FeSbO2F2 (C2/c): theory against experiment

Volume. Calculations give 13.92 Å³/atom with PET-OMat-S (machine-learned potential), 13.82 Å³/atom with SevenNet-0 (machine-learned potential), 13.92 Å³/atom with PBE+U, 13.26 Å³/atom with r2SCAN+U, 13.13 Å³/atom with PBEsol and 13.11 Å³/atom with r²SCAN. Experiment gives 13.15 Å³/atom (293 K, diffraction).